Computed values

We ran MS1 on Ba<sub>2</sub>CaZn<sub>3</sub>O<sub>3</sub>S<sub>3</sub> (space group R3) (-3% biaxial strain in the (0001) plane) and found that its calculated band gap E<sub>g</sub> is 3.22 eV.

When CuGePSe (space group R3m) is calculated with HSE, the calculated band gap E<sub>g</sub> is 0.00 eV.

We ran HSE on ZnTe (zinc telluride) (+0.8% uniaxial strain along [111]) and found that its calculated band gap E<sub>g</sub> is 2.20 eV. Experiment gives unstrained ZnTe (cubic, F-43m) a band gap of 2.25 eV (300 K).

When Sr<sub>2</sub>K<sub>3</sub>TlO<sub>4</sub> (space group Cm) is calculated with HSE06+D3(BJ), the calculated band gap E<sub>g</sub> is 2.49 eV.

When Ag<sub>2</sub>In (space group C2/c) is calculated with HSE, the calculated band gap E<sub>g</sub> is 0.00 eV.

We ran HSE on Pt<sub>6</sub>AlGe (space group I-42m) and found that its calculated band gap E<sub>g</sub> is 0.00 eV.

When LaNiSn (space group P6<sub>3</sub>/mmc) is calculated with r²SCAN (remark: doubtful: it relaxed to a cell whose proportions differ from the given one's by over 8%), the calculated band gap E<sub>g</sub> is 0.00 eV. Experiment gives LaNiSn (Pnma) a band gap of 0 eV (a metal, no gap).

When TiPtPd<sub>2</sub> (space group Cmcm) (on the lattice of TiPtNi2) is calculated with HSE, the calculated band gap E<sub>g</sub> is 0.00 eV.

We ran DD-PBE0 on Ga2SSe2 (space group Imm2) and found that its calculated band gap E<sub>g</sub> is 2.43 eV.

When Ca5Mg (space group P-62m) is calculated with HISS+SOC, the calculated band gap E<sub>g</sub> is 0.00 eV.

We ran WC on Si4Ge3Sn (space group Cm) (-3% biaxial strain in the (001) plane, other dimensions held) and found that its calculated band gap E<sub>g</sub> is 0.00 eV.

When 4H-Ag (space group P63/mmc) (-1% biaxial strain in the (0001) plane) is calculated with MN12-SX, the calculated band gap E<sub>g</sub> is 0.00 eV. In the lab, unstrained Ag (Fm-3m) shows a band gap of 0 eV (a metal, no gap).